As measured, HfO2 (P21/c) has a smallest direct gap of 5.61 eV (monoclinic, powder, 300 K, diffuse reflectance). We ran HSE06 with spin-orbit coupling on m-HfO$_2$ (with r2SCAN cell and atomic positions) and found that its theoretical smallest direct band-gap energy E$_g$,dir is 5.76 eV. Experiment gives Zr3N4 (I-43d) a band gap of 1.6 eV (cubic (c-Zr3N4)). When cubic Zr$_3$N$_4$ (with r2SCAN cell and atomic positions) is calculated with DD-r2SCANH with spin-orbit coupling, the theoretical smallest direct band-gap energy E$_g$,dir is 1.50 eV. We ran HSE06+D3 on tetragonal Pb$_2$CsBr$_5$ and found that its theoretical smallest direct band-gap energy E$_g$,dir is 4.10 eV. We ran B3LYP on Zn2MoO4(TeO3) (P21) (on the r2SCAN structure) and found that its theoretical smallest direct band-gap energy E$_g$,dir is 5.15 eV. In the lab, ScSmO3 (Pnma) shows a band gap of 5.55 eV (film, ellipsometry). We ran PBE0 on perovskite ScSmO$_3$ (with r2SCAN cell and atomic positions) (remark: 4f levels left out) and found that its theoretical smallest direct band-gap energy E$_g$,dir is 6.99 eV. In experiments on TiS3 (P21/m), the optical gap is 1.07 eV (at an unstated temperature, from the photocurrent's spectrum, on interconnected ribbons). When TiS$_3$ (P2$_1$/m) is calculated with revTPSS (remark: it relaxed far from the starting structure), the theoretical smallest direct band-gap energy E$_g$,dir is 0.30 eV. We ran r2SCANh on Cu$_3$Ba$_2$O$_4$Cl$_2$ (I4/mmm) and found that its theoretical smallest direct band-gap energy E$_g$,dir is 2.39 eV. When MnGeP2 (I-42d) (on the r2SCAN structure) is calculated with B3LYP, the theoretical smallest direct band-gap energy E$_g$,dir is 2.60 eV. Experimentally, InLiTe2 (I-42d) has a band gap of 1.46 eV (chalcopyrite). We ran DFT-HSE06 on chalcopyrite InLiTe$_2$ (using the r2SCAN-rVV10 relaxed structure) and found that its theoretical smallest direct band-gap energy E$_g$,dir is 2.32 eV. When phenakite-type BeLi$_2$F$_4$ is calculated with DFT-HSE06, the theoretical smallest direct band-gap energy E$_g$,dir is 9.99 eV. When K3NaSn3Se8 (P4/nbm) is calculated with HSE06, corrected for spin-orbit coupling, the theoretical smallest direct band-gap energy E$_g$,dir is 2.37 eV. Experiment gives NaH3Se2O6 (P21/c) an optical gap of 4.9 eV (single crystal, 298 K, approximate value, optical absorption edge). When NaH3Se2O6 (P21/c) (on the r2SCAN structure) is calculated with TASK, the theoretical smallest direct band-gap energy E$_g$,dir is 5.58 eV.